{"compound": "orthorhombic GaAl2P3", "space_group": "Imm2, no. 44", "method": "GFN1-xTB (tight binding)", "compression modulus [GPa]": 66}
{"compound": "cubic Sr", "space_group": "Fm-3m, no. 225", "experiment": "bulk modulus = 11.8 GPa (fcc, 293 K, adiabatic)", "method": "GGA-PBE", "compression modulus [GPa]": 12}
{"compound": "HfZr2N3", "space_group": "P-3m1", "method": "GGA-PBEsol", "compression modulus [GPa]": 276}
{"compound": "monoclinic Mg2SiGeO6", "space_group": "Cm, no. 8", "method": "SevenNet-l3i5 (machine-learned potential)", "compression modulus [GPa]": 114}
{"compound": "tetragonal PdAu2Cu5", "space_group": "P4/mmm, no. 123", "method": "PET-MAD-S 1.6 (machine-learned potential)", "compression modulus [GPa]": 139}
{"compound": "monoclinic BiSb3S4Br4", "space_group": "Pm, no. 6", "method": "PET-OMat-S+D3(BJ) (machine-learned potential)", "compression modulus [GPa]": 24}
{"compound": "luzonite-type In0.25Ga0.75P", "method": "PET-MAD-S 1.6+D3(BJ) (machine-learned potential)", "compression modulus [GPa]": 78}
{"compound": "BiSbNb2Cl16", "space_group": "C2", "method": "MACE-MPA-0+D3(BJ) (machine-learned potential)", "compression modulus [GPa]": 9}
{"compound": "zinc-blende Si0.5Ge0.5", "space_group": "F-43m, no. 216", "method": "GGA-PBE", "compression modulus [GPa]": 75}
{"compound": "tetragonal Cd3Hg2SeTe4", "space_group": "I-4m2, no. 119", "method": "GGA-PBE", "compression modulus [GPa]": 36}
{"compound": "rhombohedral ordered GaP0.6As0.4", "space_group": "R3m, no. 160", "method": "PET-MAD-S 1.6 (machine-learned potential)", "compression modulus [GPa]": 72}
{"compound": "monoclinic Sn2Ge4Se3Te3", "space_group": "Cm, no. 8", "method": "SevenNet-l3i5 (machine-learned potential)", "compression modulus [GPa]": 31}
{"compound": "orthorhombic YSc2N3", "space_group": "Immm, no. 71", "method": "GGA-PBE", "compression modulus [GPa]": 182}
{"compound": "Zn3InSe3S", "space_group": "P4/mmm", "method": "PET-OMat-S (machine-learned potential)", "compression modulus [GPa]": 62}
{"compound": "tetragonal Fe5Co4Ni", "space_group": "P4/mmm, no. 123", "method": "EAM (force field)", "compression modulus [GPa]": 174}
{"compound": "orthorhombic Hf2Ni8As3P", "space_group": "Amm2, no. 38", "method": "PET-OMat-S (machine-learned potential)", "compression modulus [GPa]": 177}
{"compound": "rhombohedral ordered LiCl0.75Br0.25", "space_group": "R-3m, no. 166", "method": "GGA-PBEsol", "compression modulus [GPa]": 33}
{"compound": "monoclinic Lu2Si2O7", "space_group": "C2/m, no. 12", "method": "GGA-PBEsol", "compression modulus [GPa]": 154}
{"compound": "orthorhombic MnNiTiO4", "space_group": "Imma, no. 74", "method": "SevenNet-0 (machine-learned potential)", "remark": "not the ground state", "compression modulus [GPa]": 152}
{"compound": "monoclinic MgZn4CdO6", "space_group": "Cm, no. 8", "method": "SevenNet-0 (machine-learned potential)", "compression modulus [GPa]": 123}
{"compound": "monoclinic Mg4Ni3", "space_group": "C2/m, no. 12", "method": "MACE-MPA-0 (machine-learned potential)", "compression modulus [GPa]": 68}
{"compound": "monoclinic PdNiSi2", "space_group": "P2_1/m, no. 11", "method": "SevenNet-l3i5 (machine-learned potential)", "compression modulus [GPa]": 156}
{"compound": "cubic SrCaSn2O6", "space_group": "Fm-3m, no. 225", "method": "revPBE", "compression modulus [GPa]": 138}
{"compound": "face-centered cubic Y", "experiment": "Y (P63/mmc): bulk modulus = 41 GPa (298 K)", "method": "r²SCAN", "compression modulus [GPa]": 38}
{"compound": "Ti3CrCN3", "space_group": "Cm", "method": "PET-OMat-S (machine-learned potential)", "compression modulus [GPa]": 255}
{"compound": "orthorhombic Na6ZnSe2S2", "space_group": "Cmc2_1, no. 36", "method": "PET-OMat-S (machine-learned potential)", "compression modulus [GPa]": 28}
{"compound": "Ti3CN2", "space_group": "P-3m1", "method": "GGA-PBE", "compression modulus [GPa]": 267}
{"compound": "cubic SrZrO3", "experiment": "SrZrO3 (Pnma): bulk modulus = 157 GPa (powder, quoted from McKnight et al. and Knight and Bull)", "method": "SevenNet-l3i5 (machine-learned potential)", "compression modulus [GPa]": 154}
{"compound": "B1 AlAs", "experiment": "AlAs (zincblende, F-43m): bulk modulus = 77 GPa", "method": "PBE+D3(BJ)", "compression modulus [GPa]": 89}
{"compound": "monoclinic Sc5InN6", "space_group": "C2/m, no. 12", "method": "MACE-MPA-0+D3(BJ) (machine-learned potential)", "compression modulus [GPa]": 206}
{"compound": "InGa2Al2As5", "space_group": "Cm", "method": "PET-MAD-S 1.6+D3(BJ) (machine-learned potential)", "compression modulus [GPa]": 66}
{"compound": "Ba2YScSe5", "space_group": "Cmc21", "method": "PET-MAD-S 1.6 (machine-learned potential)", "compression modulus [GPa]": 41}